We ran r2SCAN+rVV10 on orthorhombic Tl2Se2S (space group Cmc2_1, #36) and found that its calculated VBM–CBM gap is 0.4 eV.
When tetragonal CaNiRuGe2 (space group I-4m2, #119) is calculated with r²SCAN, the ΔEf is -0.6 eV/atom.
We ran r²SCAN on oxygen in an interstitial position (O(i)) in orthorhombic HfTaC (space group Pnma, #62) and found that its binding energy of an extra oxygen atom to the host lattice is 4.25 eV, its effective volume of one added oxygen atom is 0.7 Å³ and its change in the cell's net magnetic moment due to a single oxygen interstitial is 0.00 μ_B.
Experiment gives CuBS2 (I-42d) an optical gap of 3.61 eV (at an unstated temperature, by diffuse reflectance, on a powder). When tetragonal CuBS2 (space group I-42d, #122) is calculated with HSE06, the calculated VBM–CBM gap is 2.8 eV.
When monoclinic YBi3S6 (space group P2_1/m, #11) is calculated with r2SCAN+rVV10, the shear modulus μ is 19 GPa and the tensile modulus is 50 GPa.
We ran r²SCAN on the (10-10) surface plane of TiP-type HfAs and found that its work function φ is 4.1 eV.
We ran r²SCAN on orthorhombic RbPbPS4 (space group P2_12_12_1, #19) and found that its depth of the hole polaron level is 1.26 eV and its EST (hole) is 0.38 eV.
We ran GGA-PBEsol on the (111) surface of Heusler Au2ZrIn (space group Fm-3m) and found that its work function φ is 4.7 eV.